Computed values

Compound	Space group	System	Method	Remark	Result	experiment
C40 chromium disilicide	P6222, No. 180	+1.5% biaxial strain in (0001), no Poisson relaxation	r2SCAN	-	calculated smallest direct gap 0.719 eV	unstrained CrSi2 (P6222): smallest direct gap = 0.67 eV (optical absorption)
Zr2TiS2Se4	P3m1, No. 156	biaxial ε∥ = +1%, (0001) plane	r²SCAN+D3(BJ)	-	calculated smallest direct gap 0.413 eV	-
Mg2LaTaO6	C2/m	-	M06	-	calculated smallest direct gap 5.449 eV	-
Ga7AlSe5S3	P3m1, No. 156	at p = 1 GPa	DD-r²SCANH	-	calculated smallest direct gap 2.508 eV	-
AgPbSeF	P4/nmm, No. 129	-	WC	-	calculated smallest direct gap 1.526 eV	-
BN	F-43m	-1% biaxial strain in the (111) plane	GFN1-xTB (tight binding)	-	calculated smallest direct gap 9.734 eV	BN (hexagonal layered, P63/mmc): smallest direct gap = 6.36 eV (film, 300 K, photocurrent excitation spectroscopy)
ScGeBiTe4	-	sheet	r2SCAN	-	calculated smallest direct gap 1.049 eV	-
tetragonal zircon BiVO4	I41/amd	+2.25% uniaxial strain along [001], other dimensions held	HSEsol	-	calculated smallest direct gap 3.862 eV	-
Cd3Hg2ZnTe6	Cm, No. 8	biaxial ε∥ = -3%, (001) plane	r2SCAN	-	calculated smallest direct gap 0.524 eV	-
LuNbS4	C2/c, No. 15	-	WC	doubtful: the gap is so narrow that the bands may be crossed or inverted	calculated smallest direct gap 0.384 eV	-
Yb4Bi2O	I4/mmm, No. 139	-	HSE06	4f levels left out	calculated smallest direct gap 1.438 eV; median energy of the optical transitions 4.218 eV	-
Pb3SnHf2O9	P4/mmm, No. 123	at p = 1.5 GPa	r2SCAN	-	calculated smallest direct gap 3.022 eV	-
ZrSn3S8	P3m1, No. 156	-	vdW-DF-cx	-	calculated smallest direct gap 1.552 eV	-
Cs2Cd2PBi	P4mm, No. 99	lattice fixed to that of Cs2Cd2AsBi	HSE12	doubtful	calculated smallest direct gap 0.610 eV	-
In3Ga2BN6	P3m1, No. 156	-	r²SCAN0	-	calculated smallest direct gap 1.742 eV	-
C6H2F4O2	P21/c, No. 14	-	HSE06+D3	-	calculated smallest direct gap 4.329 eV	-